PdNi(100) surface (C2/m, #12), film 17.1 angstroms in thickness by LDA -> work function 5.3 eV
YSc(11-20) surface (P-6m2, #187), film 6.9 angstroms in thickness by PBEsol -> work function 3.0 eV
AuAg2 (P-3m1), (0001) surface, 7.2 Å film by PBEsol -> work function 4.8 eV
Ru2Si(001) surface (Pnma, #62), film 11.1 angstroms in thickness by PBEsol -> work function 4.7 eV
Co5Pt (P2/m), (001) surface, 12.2 Å film by PBEsol -> work function 5.2 eV
ilmenite TiFeO3(10-11) surface (R-3, #148), film 8.3 angstroms in thickness by PBEsol -> work function 4.5 eV
HfTiN2(110) surface (P4/mmm, #123), film 6.6 angstroms in thickness by r2SCAN -> work function 2.3 eV
In(001) surface (I4/mmm, #139), film 11.4 angstroms in thickness by r2SCAN -> work function 4.0 eV [experiment: In (I4/mmm): work function = 4.12 eV]